- ordered AlP0.25As0.75 [No. 8]: PBE0@PBE theoretical band gap 3.04 eV
- ordered Cd0.25Zn0.75Te [No. 6]: rev-vdW-DF2 theoretical band gap 0.94 eV
- RuAl2N3 [Pmmn], (010) surface, 8.3 Å film: PBEsol theoretical band gap 0.00 eV
- Ba2AgSb [No. 225]: HSE06@PBE theoretical band gap 0.53 eV
- ZrTaS4 [No. 164]: PBE+D3(BJ) theoretical band gap 0.00 eV
- ordered ZnSn0.5Si0.25Ge0.25O3 [No. 146]: PBEsol theoretical band gap 1.40 eV
- xenotime YPO4 [I41/amd], (110) surface, 9.7 Å film: PBE0 theoretical band gap 7.17 eV [expt.: bulk YPO4 (I41/amd): optical gap 8.55 eV (powder, 7 K, exciton peak in VUV luminescence excitation spectrum)]
- CsCd4P3(11-20) slab [No. 166], film thickness 4.3 Å: r2SCAN+D3(BJ)-ATM theoretical band gap 1.38 eV
- CdGeCl6, sheet: r2SCAN theoretical band gap 3.15 eV
- NaCl-type TlBr(001) slab, film thickness 6.8 Å: PBE0@PBE theoretical band gap 4.60 eV [expt.: bulk TlBr (cubic, Pm-3m): band gap 2.68 eV (298 K)]
- ordered Si0.25Ge0.75SSe [No. 1]: mBJ theoretical band gap 2.08 eV
- Na2WO4 [Fd-3m]: HSE06@PBE theoretical band gap 6.73 eV
- In2Al3P2As3 [R3m], (11-20) surface, 4.0 Å film: LDA theoretical band gap 1.76 eV
- Mg4SnSiO8 [F-43m]: PBEsol theoretical band gap 3.14 eV
- Cd3F2Br4 [I4/mmm]: GLLB-SC theoretical band gap 3.50 eV
- ordered Mg0.5Zn0.5O [No. 123]: HSE06@PBE theoretical band gap 3.49 eV [expt.: Mg0.5Zn0.5O (alloy, P63mc): band gap 4.5 eV (film)]
- ScInGa2O6 [No. 146]: WC theoretical band gap 2.70 eV
- NbMoReS6 [No. 8], sheet, 2L: PBE theoretical band gap 0.75 eV
- TaMoSe4, sheet: PBEsol+SOC theoretical band gap 0.00 eV
- ordered SnSe0.25S1.75 [No. 156]: HSE06@PBE theoretical band gap 1.90 eV
- GeP, sheet: HSE06@PBE theoretical band gap 2.36 eV
- ordered Hf0.5Ti0.5SSe [No. 6], sheet, 1 monolayer: WC theoretical band gap 0.00 eV
- InGaNSb [No. 8], sheet, 2L: LDA theoretical band gap 0.00 eV
- Na2S(001) slab [No. 62], film thickness 8.3 Å: HSE06@PBE theoretical band gap 2.83 eV
- SbBr3 [No. 12]: HSE06@PBE theoretical band gap 2.87 eV
- GaVC2(11-20) slab [No. 160], film thickness 9.9 Å: PBEsol theoretical band gap 0.59 eV
- YScInN3, (010) film, ~7 Å thick, indexed on the ordered crystal's axes, outermost Y replaced by Lu: HSE06 theoretical band gap 2.26 eV
- ordered GaP0.75As0.25 [No. 38]: PBE0@PBE theoretical band gap 2.67 eV [expt.: GaP0.75As0.25 (alloy, F-43m): band gap 2.12 eV (300 K, indirect, single-crystal epitaxial film, optical measurement)]
- ordered Sn0.5Ge0.25Si0.25(11-20) slab [No. 156], 4.3 Å film with H-terminated surfaces: LDA theoretical band gap 2.21 eV
- InBi [No. 129]: PBEsol theoretical band gap 0.00 eV
- rock-salt InN [Fm-3m], (110) surface, 6.7 Å film: PBE theoretical band gap 0.00 eV [expt.: bulk InN (wurtzite, P63mc): band gap 0.69 eV (298 K)]
- CrTaSe4 [Pmn21], sheet, 1 layer: rev-vdW-DF2 theoretical band gap 0.00 eV